Simulation summary

r2SCAN run on Ba2LuNbO6 (space group Fm-3m) finished: pressure derivative of the highest zone-centre vibrational frequency = 7.12 cm⁻¹ per GPa, −∂ln ω/∂ln V of the highest-frequency phonon at Γ = 1.36, pressure-induced shift rate of the highest-frequency Raman peak = 7.12 cm⁻¹ per GPa, smallest zone-centre mode Grüneisen parameter γ_i (ω > 50 cm⁻¹) = -0.60, bulk modulus from hydrostatic compression = 154 GPa, maximum phonon frequency ω_max at the Gamma point (no NAC) = 805 cm^-1
r2SCAN+rVV10 run on KNaAs2H4 (space group C2) finished: pressure derivative of the highest zone-centre vibrational frequency = -0.16 cm⁻¹ per GPa, −∂ln ω/∂ln V of the highest-frequency phonon at Γ = 0.00, pressure-induced shift rate of the highest-frequency Raman peak = -0.16 cm⁻¹ per GPa, smallest zone-centre mode Grüneisen parameter γ_i (ω > 50 cm⁻¹) = 0.00, bulk modulus from hydrostatic compression = 15 GPa, maximum phonon frequency ω_max at the Gamma point (no NAC) = 2076 cm^-1
r2SCAN run on cubic Li2PdGe (space group Fm-3m) finished: pressure derivative of the highest zone-centre vibrational frequency = 8.24 cm⁻¹ per GPa, −∂ln ω/∂ln V of the highest-frequency phonon at Γ = 1.33, pressure-induced shift rate of the highest-frequency Raman peak = 8.24 cm⁻¹ per GPa, smallest zone-centre mode Grüneisen parameter γ_i (ω > 50 cm⁻¹) = 1.33, bulk modulus from hydrostatic compression = 69 GPa
r2SCAN run on CaCl2-type PtO2 finished: pressure derivative of the highest zone-centre vibrational frequency = 4.54 cm⁻¹ per GPa, −∂ln ω/∂ln V of the highest-frequency phonon at Γ = 1.49, pressure-induced shift rate of the highest-frequency Raman peak = 4.54 cm⁻¹ per GPa, smallest zone-centre mode Grüneisen parameter γ_i (ω > 50 cm⁻¹) = 1.09, bulk modulus from hydrostatic compression = 234 GPa, maximum phonon frequency ω_max at the Gamma point (no NAC) = 712 cm^-1; vs measured: PtO2 (α, P-3m1): highest zone-centre phonon 560 cm⁻¹ (Eg, highest of Raman-active modes only, Raman scattering)
r2SCAN run on rhombohedral LaGaO3 (space group R-3c) finished: pressure derivative of the highest zone-centre vibrational frequency = 6.77 cm⁻¹ per GPa, −∂ln ω/∂ln V of the highest-frequency phonon at Γ = 1.77, pressure-induced shift rate of the highest-frequency Raman peak = 2.29 cm⁻¹ per GPa, smallest zone-centre mode Grüneisen parameter γ_i (ω > 50 cm⁻¹) = -0.08, bulk modulus from hydrostatic compression = 187 GPa, maximum phonon frequency ω_max at the Gamma point (no NAC) = 719 cm^-1
r2SCAN run on β-TaON (space group P21/c) finished: pressure derivative of the highest zone-centre vibrational frequency = 3.74 cm⁻¹ per GPa, −∂ln ω/∂ln V of the highest-frequency phonon at Γ = 1.29, pressure-induced shift rate of the highest-frequency Raman peak = 3.74 cm⁻¹ per GPa, smallest zone-centre mode Grüneisen parameter γ_i (ω > 50 cm⁻¹) = -1.51, bulk modulus from hydrostatic compression = 291 GPa, maximum phonon frequency ω_max at the Gamma point (no NAC) = 845 cm^-1; vs measured: highest zone-centre phonon 835 cm⁻¹ (powder, Raman at ambient conditions)
r2SCAN run on LiScAs2O7 (space group C2) finished: pressure derivative of the highest zone-centre vibrational frequency = 6.26 cm⁻¹ per GPa, −∂ln ω/∂ln V of the highest-frequency phonon at Γ = 0.63, pressure shift rate dν/dP of the highest-wavenumber Raman band = 6.26 cm⁻¹ per GPa, smallest zone-centre mode Grüneisen parameter γ_i (ω > 50 cm⁻¹) = -1.70, bulk modulus from hydrostatic compression = 94 GPa, maximum phonon frequency ω_max at the Gamma point (no NAC) = 935 cm^-1
r2SCAN run on cubic YB6 (space group Pm-3m) finished: pressure derivative of the highest zone-centre vibrational frequency = 10.33 cm⁻¹ per GPa, −∂ln ω/∂ln V of the highest-frequency phonon at Γ = 1.37, pressure-induced shift rate of the highest-frequency Raman peak = 10.33 cm⁻¹ per GPa, smallest zone-centre mode Grüneisen parameter γ_i (ω > 50 cm⁻¹) = 0.02, bulk modulus from hydrostatic compression = 179 GPa